Computed values

When Mn3Sn2 [Pnma] (-2.25% biaxial strain in the (001) plane) is calculated with GGA-PBEsol, the density of states within about 0.4 eV of the Fermi level is 0.974 states/eV per atom, the spin polarisation near the Fermi level is -0.04 %, the largest spin moment on one atom is 2.273 μB, the energy relative to the unstrained cell is 12.97 meV/atom and the mean in-plane stress, positive in tension is -6.024 GPa. As measured, unstrained Mn3Sn2 (Pnma) has an ordered moment of 3 μB (powder, for Mn, neutron diffraction at low temperature). We ran HSEsol on monoclinic gold(III) chloride (AuCl3) [P2_1/c, monoclinic] ([100] axis strained by -1.5%, remaining dimensions unchanged) and found that its calculated smallest direct gap is 2.639 eV. We ran r²SCAN on Cr3Si-type V3Pt (-3% axial strain in the [111] direction) and found that its volume is 13.6 Å³ per atom. Experiment gives unstrained V3Pt (Pm-3n) a volume of 13.95 Å³/atom (diffraction). When tetragonal Nb2CoCu [I4/mmm, tetragonal] is calculated with HSE, the density of states within about 0.2 eV of the Fermi level is 0.704 states/eV per atom. We ran rSCAN on cubic LaAlF6 [Fm-3m, cubic] (-1% axial strain in the [110] direction) and found that its energy relative to the unstrained cell is 0.273 meV/atom and its uniaxial stress, positive in tension is -0.438 GPa. When tetragonal B2Sc3N4P [I-4m2, tetragonal] (using the B2Al3N4P cell parameters) is calculated with r²SCAN, the density of states within about 0.2 eV of the Fermi level is 0.035 states/eV per atom. When trigonal CaPdPO6 [P312, trigonal] ((0001)-plane biaxial strain: -3.6%) is calculated with LDA, the volume is 10.6 Å³ per atom. We ran MS-PBEl on orthorhombic Sc2O2Se [Immm, orthorhombic] and found that its hole mass (harmonic mean over directions) is 1.213 m_e.